DFT results

[GGA-PBEsol] face-centered cubic Pt: volume = 15.0 Å³/atom; vs expt.: volume = 15.08 Å³/atom (diffraction)
[r²SCAN] Li₂HfTeO₆ in #146: volume = 10.5 Å³/atom
[MACE-MPA-0 (machine-learned potential)] Ti3Nb3C4 in P3m1: volume = 13.0 Å³/atom
[GGA-PBEsol] B₃NPAs in #156: volume = 10.4 Å³/atom
[PBE+D3(BJ)] CdGa₂SiO₆ in #164: volume = 11.5 Å³/atom
[LDA] MnSe in #119: volume = 21.5 Å³/atom; vs expt.: MnSe (P63mc): volume = 24.70 Å³/atom (diffraction)
[GGA-PBE] KInClBr in P4mm, -1% biaxial strain in the (100) plane: volume = 29.3 Å³/atom
[GGA-PBE] PtPd₃SiGe₃ in #6, +1% biaxial strain in the (001) plane: volume = 16.4 Å³/atom
[EAM (force field)] Co2Fe3 in R-3m: volume = 11.4 Å³/atom
[GFN1-xTB (tight binding)] Ti₂VCN₂ in #5, C2 order: volume = 8.7 Å³/atom
[WC] Mg₂CdZnO₄ in #160, at 3 GPa: volume = 10.2 Å³/atom
[PBE+D3(BJ)] B₂NP in #187, at 3 GPa: volume = 11.2 Å³/atom
[PET-OMAD-S (machine-learned potential)] ZrNb₂TiSi₄ in #25: volume = 15.8 Å³/atom
[GGA-PBEsol] ZnCdW2O6 in R32, -4.5% biaxial strain in the (0001) plane: volume = 11.2 Å³/atom
[GGA-PBE] CdCo2O3 in P3m1 (remark: not the ground state): volume = 13.2 Å³/atom
[r²SCAN] 14H-SiC in P3m1, +1% biaxial strain in the (10-10) plane: volume = 10.5 Å³/atom; vs expt.: unstrained SiC (P3m1): volume = 10.35 Å³/atom (diffraction)
[PBE+D3(BJ)] W₂Mo₂SSe₇ in #8: volume = 19.5 Å³/atom
[revPBE] Nb2Si3C5 in R3m: volume = 12.3 Å³/atom
[r²SCAN] PtAl₄ in #12, at 10 GPa: volume = 14.3 Å³/atom
[PET-MAD-S 1.6 (machine-learned potential)] SnGe₂Si₇ in #160, +0.75% biaxial strain in the (0001) plane: volume = 22.2 Å³/atom
[GGA-PBE] AuCuSn₂ in #12, -1% uniaxial strain along [001]: volume = 21.5 Å³/atom
[PET-MAD-S 1.6 (machine-learned potential)] K2NiF4-type Ba₂PbO₄: volume = 17.9 Å³/atom; vs expt.: volume = 17.53 Å³/atom (diffraction)
[MACE-MPA-0 (machine-learned potential)] Ge2SeTe in R-3m: volume = 24.7 Å³/atom
[GGA-PBEsol] NiAuSn₈ in #21: volume = 23.5 Å³/atom